crystal  space group  case  functional  result  lab value
AgIr₃S₆  C2/m, #12  -  HSE06 hybrid DFT  V/N 19.2 Å³/atom  -
Fe₆Si₆H  P3, #143  double counting: fixed, bands: r2scan, kelvin: 600  r2SCAN+DMFT at 600 K with a fixed double counting, paramagnetic, with an assumed rate for phonons  DMFT resistivity at 600 K 505 uOhm cm  -
LiMg₂Cu₃  P6₃/mmc, #194  -  r2SCAN meta-GGA  shear modulus G 39 GPa; E 100 GPa  -
PbTiS₃  Pnma, #62  -  Meep, on r2SCAN with the gap of HSE06  extinction ratio of the wire grid at 248 nm 40.2 dB; transmittance of the wire-grid polariser at a wavelength of 248 nm 41 %  -
ordered KIn₀.₅Ga₀.₅Sn₂  P2₁, #4  -  r2SCAN+rVV10  lattice thermal conductivity along the a axis at 300 K from the Boltzmann transport equation with r2SCAN 1.37 W/m-K; b-axis lattice thermal conductivity at 300 K from the Boltzmann transport equation with r2SCAN 1.39 W/m-K; κ_ph ∥ c (300 K, BTE, r2SCAN) 1.46 W/m-K; Λ at κ_cum/κ_L = 0.5 (r2SCAN phonon BTE, 300 K) 67.5 nm; lattice contribution to the thermal conductivity at 300 K (directional average, single isotope per element, r2SCAN + BTE) 1.41 W/m-K; four-phonon scattering rate of heat-carrying phonons normalized to their total rate at 300 K (Boltzmann equation, r2SCAN functional) 7.2 %  -
MoSi₂  P6₂22, #180  -  r2SCAN meta-GGA  shear modulus G 183 GPa; E 430 GPa  MoSi2 (I4/mmm): Young's modulus 440 GPa (at room temperature); MoSi2 (tetragonal, I4/mmm): shear modulus 166.5 GPa (sample density 6.041 g/cm3, about 97% dense)
O1-NiO₂  P3̄m1, #164  -  strained cells' levels (r2SCAN, without spin-orbit coupling)  hole deformation potential 1.5 eV  -
ordered Mg₀.₇₅Hg₀.₂₅S  P4̄3m, #215  -  PBEsol, with HSE06's band energies  hole transport relaxation time τ_h 9 fs; μ_h (best axis, full matrix elements) 10 cm2/V·s; magnitude of the Seebeck coefficient at a hole concentration of 10¹⁸ cm⁻³ in that model 610 μV/K; density of states effective mass m*_d of holes from HSE06 bands 3.05 m₀; product of the electron mobility and the 3/2 power of the relative DOS effective mass 23 cm2/V·s; μ(m*_DOS/m_0)^(3/2) for holes 51 cm2/V·s  -
Y3C2  P-3m1  spin-orbit: if heavy  phonons alone in r2SCAN, at 300 K  resistivity due to electron-phonon scattering at 300 K 41.72 uOhm cm; electron MFP at 300 K (r²SCAN, incl. SOC correction if any) 9.8 nm  -
Gd₃PS₃  Pm3̄m, #221  -  r2SCAN meta-GGA  formation energy per atom -2.08 eV atom⁻¹  -
RaMnO₃  P6₃/mmc, #194  -  HSE06 hybrid DFT  calculated minimum direct band gap 4.00 eV  -
MgAl₃NOF₁₂  R3m, #160  -  r2SCAN+rVV10  bulk modulus K 63 GPa  -